PET-MAD-S 1.6+D3(BJ) (machine-learned potential) gives CaAgTeBr (space group R-3m) a bulk modulus B0 of 28 GPa.
PET-OMAD-S (machine-learned potential) predicts that In5Bi3S3 (space group Pmm2) has a frequency of the lowest Γ-point optical mode (negative values denote imaginary frequencies) of 19.25 cm^-1.
revTPSS gives molybdenum diselenide (MoSe2) (space group P-6m2) a strong-absorption edge at α = 10 × 10⁴ cm⁻¹ of 1.763 eV, a reflectivity at 589 nm of 42.32 %, a refractive index at a wavelength of 589 nm of 4.614, an Im(ñ) at 589 nm of 0.693, a refractive index at a wavelength of 193 nm of 1.255 and an Im(ñ) at 193 nm of 2.343. Experimentally, MoSe2 (2H, P63/mmc) has a refractive index of 3.26 (at 400 nm, Kramers-Kronig reflectivity).
HSE06 predicts that YScO4 (space group Cm) (under biaxial strain of -1% in the (001) plane) has a largest O–ligand distance in the first coordination shell of 2.300 Å and an out-of-plane strain normal to (001) of 0.997 %.
PBEsol gives NbPd2Au (space group R-3m) a ΔEf of -0.20 eV per atom.
PET-OMat-S (machine-learned potential) predicts that ordered Mg0.4Zn0.6S0.8Se0.2 (space group I-4m2) has a cell volume per atom of 22.0 Å³/atom.
rMS-RPBEl gives ScMnIr4 (space group F-43m) (at the lattice parameters of ScMnNi4) an electronic density of states near the Fermi level (within about 0.2 eV) of 0.746 states/eV per atom, a spin polarization around the Fermi energy of 7.60 % and a largest local magnetic moment (spin contribution) of 3.816 Bohr magnetons.
r2SCAN+rVV10 predicts that ordered Ta0.8Nb0.2W (space group P4/mmm) has a cell volume per atom of 16.6 Å³/atom.
PBEsol predicts that Co4Ni4N (space group I4/mmm) (+1.2% uniaxial strain along [001]) has a mean lateral strain ε_lat of -0.356 %.
SevenNet-0+D3(BJ) (machine-learned potential) gives C26H12F2N2O4 (space group P21/c) (remark: doubtful: it relaxed to a cell whose proportions differ from the given one's by over 8%) a cell volume per atom of 10.2 Å³/atom. In experiments on it, the volume is 10.64 Å³/atom (295 K, diffraction).
PBEsol predicts that Nb2VCr (space group P4/mmm) (remark: without LO-TO splitting) has a highest-frequency Γ mode without LO–TO splitting of 270 cm^-1.
PBEsol predicts that YbI2 (space group Pnnm) has a strong-absorption edge at α = 10 × 10⁴ cm⁻¹ of 4.400 eV, a reflectivity at 589 nm of 14.50 %, a refractive index at a wavelength of 589 nm of 2.230, an Im(ñ) at 589 nm of 0.000, a refractive index at a wavelength of 193 nm of 2.076 and an Im(ñ) at 193 nm of 1.756.